Calculated properties

orthorhombic Ta₂VB₄ in Immm; DFT (r2SCAN); formation energy -0.8 eV/atom
hexagonal InGaSSe in P6₃mc; sX-LDA; theoretical smallest valence-to-conduction band gap at the same k-point 1.120 eV
rhombohedral Pt₆SnPb₅ in R32, -2.25% biaxial strain in the (0001) plane; hybrid DFT (HSE06) (remark: without LO-TO splitting); highest-frequency Γ mode without LO–TO splitting 176 cm^-1
Hf2Mo in P4/mmm, on the lattice of Ta2Mo; DFT (r2SCAN); ρ0λ along c 12.12 10⁻¹⁶ Ω m²
Al4NAs2P in I-4; DFT (LDA); formation energy -0.7 eV/atom
KAg2SbSe4 in I-42m, +1% biaxial strain in the (100) plane; MACE-MPA-0 (machine-learned potential); energy relative to the unstrained structure -0.377 meV per atom; average in-plane normal stress (+ tensile, − compressive) 0.149 GPa
tetragonal lanthanum oxyfluoride in P4/nmm, on the lattice of PrOF; HISS; theoretical smallest valence-to-conduction band gap at the same k-point 4.495 eV
tetragonal hafnium diantimonide in P4/nmm; vdW-DF-cx; cell volume per atom 24 Å³ per atom; vs measured: HfSb2 (Pnnm): volume = 24.00 Å³/atom (diffraction)
NbPt in Pmma, +1.8% shear strain between [010] and [001]; rSCAN; theoretical band-gap energy 0.0 eV; vs measured: unstrained NbPt (phase not stated): band gap = 0 eV (a metal, no gap)
tetragonal SrCu₂O₂ in I4₁/amd; DFT (r2SCAN); cell volume per atom 15 Å³ per atom
Y2Zn4AlGa3 in C222; PET-OMat-S (machine-learned potential) (remark: without LO-TO splitting); highest-frequency Γ mode without LO–TO splitting 283 cm^-1
tetragonal ordered AlP₀.₂₅As₀.₇₅ in P4̄m2; hybrid DFT (HSE06); theoretical smallest valence-to-conduction band gap at the same k-point 2.129 eV
trigonal Ga₃AlPAs₃ in P3m1, -2% biaxial strain in the (0001) plane; PET-OMat-S+D3(BJ) (machine-learned potential); energy relative to the unstrained structure 9.622 meV per atom; average in-plane normal stress (+ tensile, − compressive) -3.587 GPa
monoclinic FeNi₂Te₄ in C2/m, at 2.5 GPa; DFT (r2SCAN); softest optical mode frequency at q = 0 (negative if unstable) 60.17 cm^-1
rhombohedral CSbO₃ in R3̄m; MS-B86bl (remark: doubtful: it includes the strain energy of another functional's geometry); formation energy -1.0 eV/atom
RbCd4P2As in R-3m, +1% biaxial strain in the (0001) plane; hybrid DFT (HSE06); theoretical smallest valence-to-conduction band gap at the same k-point 0.500 eV
tetragonal Ta₂WSi₂ in P4/mbm; vdW-DF-C09; theoretical band-gap energy 0.0 eV
orthorhombic LaZnAl in Imm2, -2% biaxial strain in the (001) plane; hybrid DFT (HSE06); cell volume per atom 23 Å³ per atom
rhombohedral In₅N₄P in R3m, at 10 GPa; WC; cell volume per atom 16 Å³ per atom
tetragonal ordered Cs₀.₅Rb₁.₅S in P4̄m2; hybrid DFT (HSE06); cell length a 5.578 Å; lattice parameter c 7.890 Å; density 3.067 g/cm^3; ⟨dNN⟩ 3.406 Å
rhombohedral ordered AlP₀.₇₅As₀.₂₅ in R3̄m; r2SCAN+rVV10; cell volume per atom 17 Å³ per atom
triclinic SrGaB₂S₂O₄ in P1̄; SevenNet-0 (machine-learned potential) (remark: doubtful: it relaxed to a cell whose proportions differ from the given one's by over 8%); bulk modulus B 67 GPa
monoclinic ordered Hf₀.₅Ti₀.₅Se₂ in P2/m; r2SCAN+D3(BJ)+SOC; cell volume per atom 24 Å³ per atom
Co2FeSi in Fm-3m, -3.6% uniaxial strain along [001], other dimensions held; HSEsol; softest optical mode frequency at q = 0 (negative if unstable) 281.6 cm^-1